compound & space group & system & functional & remark & result & measured \\
\hline
C₆H₁₁I₃N₂O & P2₁/c, #14 & 2 GPa & PBEsol & - & lowest optical phonon at the zone centre (negative if imaginary) 15.42 cm⁻¹; mean electronic relative permittivity 4.418; long-wavelength refractive index (mean over directions) 2.102 & - \\
Pd1 Ru6 Sn4 & P3m1, #156 & 3 GPa & PBEsol & - & lattice constant a 4.372 Å; lattice constant c 10.80 Å; density 11.03 g/cm³; mean distance to the nearest neighbour 2.601 Å; shortest distance from Sn to its first shell of neighbours 2.540 Å; longest distance from Sn to its first shell of neighbours 3.003 Å & - \\
Ti₂ZnN MAX phase & - & (0001) in-plane biaxial strain of +1% & r2SCAN & - & volume 13.2 Å³/atom & - \\
Cd1 S1 Te2 Zn2 & C222, #21 & (001) in-plane biaxial strain of +1% & HSE06 & - & volume 25.2 Å³/atom & - \\
β-chromium heminitride & - & -0.8% uniaxial strain parallel to [0001] & PBEsol+DMFT & - & computed band gap 0.00 eV & unstrained Cr2N (P-31m): band gap = 0 eV (metallic, no gap) \\
Ge4 Nb3 Ti3 & Amm2, #38 & (001) in-plane biaxial strain of +2% & BEEF-vdW & - & volume 16.9 Å³/atom & - \\
NdBiSbO4Br & I4/mmm & - & MACE-MPA-0 (machine-learned potential) & - & lowest optical phonon at the zone centre (negative if imaginary) 53.37 cm⁻¹ & - \\
Nb1 Se2 Te2 Ti1 & C2/m, #12 & - & vdW-DF2 & - & density of states within about 0.4 eV of the Fermi level 0.746 states/eV per atom & - \\
orthorhombic WSnO₄ & - & under +1.5% shear between [001] and [100] & HSE06 & - & mean distance to the nearest neighbour 1.889 Å; shortest distance from Sn to its first shell of neighbours 2.186 Å; longest distance from Sn to its first shell of neighbours 2.389 Å & - \\
Bi1 Sb1 Se1 Te2 & C2, #5 & - & PBEsol & - & lattice constant a 10.86 Å; lattice constant b 7.815 Å; lattice constant c 7.475 Å; density 7.239 g/cm³; mean distance to the nearest neighbour 2.826 Å; β of the conventional cell 105.8 ° & - \\
Fe3 Pb2 & R3̄m, #166 & - & MACE-MPA-0 (machine-learned potential) & - & volume 18.4 Å³/atom & - \\
C3 Ti3 V1 & Cmcm, #63 & - & GFN1-xTB (tight binding) & - & volume 10.4 Å³/atom & - \\
Al1 Ba1 Ge1 H1 & P3m1, #156 & uniaxial ε_[0001] = +1.5%, ε⊥ = 0 & LDA & - & hole mass (harmonic mean over directions) 0.572 m_e; energy relative to the unstrained cell 0.775 meV/atom; uniaxial stress, positive in tension 0.946 GPa & - \\
K1 Li1 Nb2 O6 & Amm2, #38 & - & HSE06 & - & computed band gap 3.77 eV & - \\
ZnSe (zinc monoselenide) & P6₃mc, #186 & relaxed from P63mc polymorph 1 & SevenNet-l3i5 (machine-learned potential) & - & energy of formation -0.72 eV/atom & ZnSe (F-43m): formation enthalpy = -163.2 kJ/mol, or -0.8457 eV/atom (298 K) \\
C1 Ge2 Si5 & P3m1, #156 & - & HSE06 & - & computed band gap 0.00 eV & - \\
Mg2 O6 Si1 Zr1 & R3, #146 & - & RS-DDH & - & computed band gap 7.11 eV & - \\
SnPdTe3Se & P3m1 & +1.5% biaxial strain in the (0001) plane & r2SCAN & - & lattice constant a 4.143 Å; lattice constant c 10.98 Å; density 6.990 g/cm³; mean distance to the nearest neighbour 2.822 Å; shortest distance from Te to its first shell of neighbours 2.710 Å; longest distance from Te to its first shell of neighbours 3.487 Å & - \\
Au2 P2 Sn1 & P3̄m1, #164 & - & PET-MAD-S 1.6 (machine-learned potential) & - & bulk modulus 84 GPa & - \\
rock-salt SnS & Fm-3m & - & r2SCAN & - & longitudinal speed of sound in a polycrystal 4.474 km/s; transverse speed of sound in a polycrystal 2.543 km/s; elastic Debye temperature 289.6 K & SnS (Pnma): longitudinal speed of sound = 3715 m/s, or 3.715 km/s (ultrasonic pulse echo), transverse speed of sound = 1701 m/s (ultrasonic pulse echo); SnS (orthorhombic, Pnma): Debye temperature = 270 K (80 K) \\
C2 Cr1 Hf1 N2 Ti2 & Cm, #8 & Cm ordered phase, 54% dissimilar pairs & r2SCAN & - & density of states within about 0.4 eV of the Fermi level 0.209 states/eV per atom; spin polarisation near the Fermi level -32.04 %; largest spin moment on one atom 2.557 μB; energy relative to the Cm order with 29% unlike pairs -10.88 meV/atom & - \\
PtSSe & P3m1 & -1.5% biaxial strain in the (0001) plane & r2SCAN+rVV10 & - & energy relative to the unstrained cell 5.270 meV/atom; mean in-plane stress, positive in tension -2.813 GPa & - \\
Be2ZnCd5S8 & C2 & - & r2SCAN & - & hole mass (harmonic mean over directions) 0.455 m_e & - \\
Ca1 Co1 La2 O12 Sr1 Te2 & R3, #146 & - & PBEsol & - & energy of formation -2.22 eV/atom & - \\
Cd2 Se1 Te1 & P4̄m2, #115 & +3% uniaxial strain parallel to [100] & CHGNet 0.3.0+D3(BJ) (machine-learned potential) & without LO-TO splitting & top optical phonon 136 cm-1 & - \\
RuO₄ (ruthenium tetraoxide) & C2/c, #15 & - & PBEsol0 & - & computed band gap 4.22 eV & - \\
CoAuCu4 & Pmmm & - & LDA & - & computed band gap 0.00 eV & - \\
As3 B2 Ga1 & P6₃mc, #186 & (0001) in-plane biaxial strain of -0.5% & PET-OMat-S (machine-learned potential) & - & energy relative to the unstrained cell 0.519 meV/atom; mean in-plane stress, positive in tension -0.995 GPa & - \\
zeta phase FeZn₁₃ & - & - & r2SCAN & - & volume 13.9 Å³/atom & volume = 14.66 Å³/atom (293 K, diffraction) \\
Al1 Au2 Ga1 Y1 & P4/nmm, #129 & - & PBEsol & - & volume 19.3 Å³/atom & - \\
C₁₄H₁₀Br₂ & P2₁/c, #14 & 1 GPa & GW (G0W0@PBE) & - & computed band gap 5.60 eV & - \\
B2Al4As5P & P3m1 & - & SevenNet-l3i5 (machine-learned potential) & - & elastic constant C44 27.46 GPa; Poisson's ratio (Hill average) 0.316; Vickers hardness (empirical estimate) 4.771 GPa; longitudinal speed of sound in a polycrystal 5.631 km/s; transverse speed of sound in a polycrystal 2.918 km/s; elastic Debye temperature 358.5 K & - \\